Calculated properties

hexagonal HfV (#187) / vdW-DF-cx / density of states within about 0.2 eV of the Fermi energy 1.389 states/eV per atom / average Fermi velocity 2.435 10⁵ m/s / degree of spin polarisation around EF 46.39 % / largest local magnetic moment (spin contribution) 1.011 μB
hexagonal WN (#194), (0001)-plane biaxial strain: -4.5% / DFT (PBE) / density of states within about 0.2 eV of the Fermi energy 0.385 states/eV per atom / energy difference ΔE with respect to the unstrained lattice 114.8 meV per atom / mean in-plane stress (negative in compression) -42.70 GPa
HfTe2, free-standing 2D crystal / MS2 / density of states within about 0.2 eV of the Fermi energy 0.271 states/eV per atom
FeCo3 (Cmmm), +2.4% biaxial strain in the (001) plane, other dimensions held / DFT (LDA) / density of states within about 0.2 eV of the Fermi energy 1.587 states/eV per atom / average Fermi velocity 2.227 10⁵ m/s / degree of spin polarisation around EF -5.94 % / largest local magnetic moment (spin contribution) 2.015 μB / energy difference ΔE with respect to the unstrained lattice 13.02 meV per atom / mean in-plane stress (negative in compression) 8.984 GPa
rhombohedral Mn2PF (#166) / DFT (PBEsol) (remark: not the ground state) / density of states within about 0.2 eV of the Fermi energy 0.697 states/eV per atom / average Fermi velocity 3.074 10⁵ m/s / degree of spin polarisation around EF -29.99 % / largest local magnetic moment (spin contribution) 3.417 μB
cubic Li2CuSb (#225) / WC / density of states within about 0.2 eV of the Fermi energy 0.325 states/eV per atom / average Fermi velocity 6.558 10⁵ m/s
BiTe (F-43m) / DFT (PBE) / density of states within about 0.2 eV of the Fermi energy 0.840 states/eV per atom / average Fermi velocity 6.074 10⁵ m/s
Sr2ZrVS6 (P-3m1), at 4.5 GPa / DFT (LDA) / density of states within about 0.2 eV of the Fermi energy 0.333 states/eV per atom
hcp Al, hexagonal close-packed starting structure / DFT (PBEsol) / density of states within about 0.2 eV of the Fermi energy 0.425 states/eV per atom / average Fermi velocity 14.65 10⁵ m/s / arithmetic mean of the Voigt and Reuss shear moduli 22.65 GPa / Young's modulus (Voigt–Reuss–Hill average) 62.05 GPa / energy relative to fcc 32.68 meV per atom [measured: Al (fcc, Fm-3m): shear modulus = 25 GPa (298 K), Young's modulus = 70 GPa]
rhombohedral TiVC2 (#166), +3.38% [1-100]/[0001] shear strain / DFT (PBEsol) / density of states within about 0.2 eV of the Fermi energy 0.421 states/eV per atom / average Fermi velocity 4.022 10⁵ m/s
cubic Ti3AlB (#221), keeping the Ti3AlC lattice / AM05 / density of states within about 0.2 eV of the Fermi energy 0.561 states/eV per atom
fcc Ir / LAK / density of states within about 0.2 eV of the Fermi energy 0.896 states/eV per atom / average Fermi velocity 8.049 10⁵ m/s / arithmetic mean of the Voigt and Reuss shear moduli 216.4 GPa / Young's modulus (Voigt–Reuss–Hill average) 530.8 GPa / elastic constant C11 559.5 GPa / elastic constant C12 204.9 GPa [measured: shear modulus = 210 GPa (fcc, 298 K, annealed), Young's modulus = 517 GPa, C11 = 580 GPa (single crystal, 300 K), C12 = 249 GPa (fcc)]
CrB-type CaSi / DFT (PBE) / density of states within about 0.2 eV of the Fermi energy 0.453 states/eV per atom / orientationally averaged unscreened plasma frequency 2.949 eV / (ρλ)_avg over directions 25.44 10⁻¹⁶ Ω m²
beta-SrSi2 (I41/amd), +3% biaxial strain in the (110) plane / RPBE / density of states within about 0.2 eV of the Fermi energy 0.349 states/eV per atom / energy difference ΔE with respect to the unstrained lattice 15.01 meV per atom / mean in-plane stress (negative in compression) 3.126 GPa
tetragonal AgIn2Sn2 (#139) / DFT (LDA) / density of states within about 0.2 eV of the Fermi energy 0.394 states/eV per atom
rock-salt InN (Fm-3m) / DFT (PBE) (remark: doubtful) / density of states within about 0.2 eV of the Fermi energy 0.017 states/eV per atom
tetragonal Mn3Co3GaPb (#99) / DFT (r2SCAN) / density of states within about 0.2 eV of the Fermi energy 0.737 states/eV per atom / degree of spin polarisation around EF -45.30 % / largest local magnetic moment (spin contribution) 3.481 μB
rhombohedral PtCoOSe (#160), +0.75% uniaxial deformation along [1-100] / optB88-vdW (remark: doubtful) / density of states within about 0.2 eV of the Fermi energy 0.437 states/eV per atom
monoclinic TaTiS2Se2 (#12), (100)-plane biaxial strain: -1.5% / PBE+D3(BJ) / density of states within about 0.2 eV of the Fermi energy 0.410 states/eV per atom / energy difference ΔE with respect to the unstrained lattice 5.229 meV per atom / mean in-plane stress (negative in compression) -2.765 GPa
hcp Ru (P63/mmc), +0.75% biaxial strain in the (10-10) plane / DFT (PBEsol) / density of states within about 0.2 eV of the Fermi energy 0.807 states/eV per atom / average Fermi velocity 6.495 10⁵ m/s / energy difference ΔE with respect to the unstrained lattice 3.316 meV per atom / mean in-plane stress (negative in compression) 5.396 GPa
monoclinic Fe2CoNi (#8), at a pressure of 2.5 GPa / DFT (LDA) / density of states within about 0.2 eV of the Fermi energy 1.011 states/eV per atom / average Fermi velocity 2.414 10⁵ m/s / degree of spin polarisation around EF -51.94 % / largest local magnetic moment (spin contribution) 2.514 μB
tetragonal NbWCrSi6 (#107) / DFT (PBEsol) / density of states within about 0.2 eV of the Fermi energy 0.245 states/eV per atom
cubic Zn3P2 (#224), at a pressure of 4 GPa / DFT (PBEsol) / density of states within about 0.2 eV of the Fermi energy 0.125 states/eV per atom
monoclinic TaWMoSi6 (#8), +4.5% [100]/[010] shear strain / DFT (PBEsol) / density of states within about 0.2 eV of the Fermi energy 0.253 states/eV per atom / energy difference ΔE with respect to the unstrained lattice 17.90 meV per atom / shear component of the stress tensor 9.257 GPa